First-principles data

| Formula | Symmetry | System | experiment | Method | Volume [Å³/atom] |
|---|---|---|---|---|---|
| monoclinic HfSn3S6Se2 | C2/m | - | - | PET-OMat-S (machine-learned potential) | 25 |
| Na3PO4 | I-42m | - | - | SevenNet-0 (machine-learned potential) | 14 |
| BeAg2GeSe4 | I-4 | - | - | PET-OMat-S (machine-learned potential) | 24 |
| rhombohedral SrLi6F8 | R-3 | - | - | PET-MAD-S 1.6 (machine-learned potential) | 10 |
| trigonal ordered ZnS0.25Se0.75 | P3m1 | -1.5% equibiaxial strain in (0001) | - | Stillinger-Weber (force field) | 22 |
| trigonal Ge5Si2C | P3m1 | - | - | r2SCAN | 19 |
| monoclinic Sr5MgS6 | C2/m | uniaxial [010] strain of +2.4% | - | HSE06 | 26 |
| KN3 | P4/mmm | - | KN3 (I4/mcm): volume 16.62 Å³/atom (diffraction) | PET-MAD-S 1.6 (machine-learned potential) | 17 |